CaAl2Si2-type BaCd2As2 [P-3m1] / vdW-DF (remark: doubtful: the gap is so narrow that the bands may be crossed or inverted) / calculated VBM–CBM gap: 0.13 eV [measured: band gap = 0.73 eV (powder, photoluminescence)]
FeBiSe3 [R3m] / PBEsol / calculated VBM–CBM gap: 0.00 eV
PtSnSe4, 2D slab, +1.2% biaxial strain in its plane / rev-vdW-DF2 / CBM depth below vacuum: 4.84 eV
Au5Ba [P6/mmm], +4.5% uniaxial strain along [1-100], other dimensions held / r2SCAN / energy difference ΔE with respect to the unstrained lattice: 10.67 meV atom⁻¹ / uniaxial stress (tension positive): 3.454 GPa
BaSrHfTiO6 [Pmm2] / HSE06 / calculated VBM–CBM gap: 4.06 eV
trigonal indium sulphide [P-3m1], +2% biaxial strain in the (0001) plane, other dimensions held / PBE+D3(BJ) (remark: without LO-TO splitting) / highest Γ-point phonon frequency: 276 cm-1 [measured: unstrained In2S3 (tetragonal defect spinel, I41/amd): highest zone-centre phonon = 367 cm⁻¹ (Raman scattering)]
lithium metaplumbate [Cmc21], on the lattice of Li2GeO3 / HSE06@PBE / calculated minimum vertical band gap: 2.368 eV
ScGe2SbTe5 [P3m1], +3% biaxial strain in the (0001) plane / rev-vdW-DF2 (remark: doubtful) / electron effective mass m*: 0.28 mₑ